Calculated properties

- InCuNiPd (I-4m2): r2SCAN ρλ perpendicular to the c-axis 13.94 10⁻¹⁶ Ω m², out-of-plane (c-axis) ρλ product 7.065 10⁻¹⁶ Ω m²
- ZnInGaS4 (I-4), on the lattice of ZnInGaSe4: DD-RSH-CAM theoretical min. direct gap 2.892 eV
- In5NP2As2 (R3m), at 2 GPa: HSE06 V/N 23.9 Å³/atom
- Mo5Lu (P4/mmm), -1% uniaxial strain along [100]: HSE12+SOC N(E) within ~0.2 eV of EF 0.571 states/eV per atom, elastic strain energy 1.597 meV/atom, uniaxial stress (tension positive) -3.213 GPa
- Ti6CuPd (Pm-3): r2SCAN V/N 15.7 Å³/atom
- Al5NP3As (R3m): r2SCAN volumetric mass density 2.793 g/cm³, ⟨dNN⟩ 2.234 Å, unit-cell parameter a 3.758 Å, mean first-shell distance ⟨R⟩ for the Al site 2.295 Å
- delafossite ScCuO2 (R-3m): vdW-DF-cx V/N 12.7 Å³/atom; vs expt.: volume 12.75 Å³/atom (diffraction)
- Zr2SSeTe2 (P3m1): rVV10 ΔHf -1.00 eV atom⁻¹
- Na2SiN2 (C2/m), on the lattice of Na2CN2: LDA ε∞ (isotropic average) 4.911, zero-frequency electronic refractive index (directional average) 2.216
- TiVGe (P4/nmm): r²SCAN+SOC V/N 15.0 Å³/atom
- CdHg3Se3Te (R3m): Stillinger-Weber (force field) Hill-averaged shear modulus GH 19.70 GPa, VRH-averaged elastic modulus E 52.17 GPa, elastic stiffness constant C11 77.88 GPa, elastic stiffness constant C12 36.12 GPa, elastic stiffness constant C13 33.80 GPa, elastic stiffness constant C33 81.30 GPa
- YRb2SbTe4 (P2/m): evGW0@r²SCAN theoretical min. direct gap 2.054 eV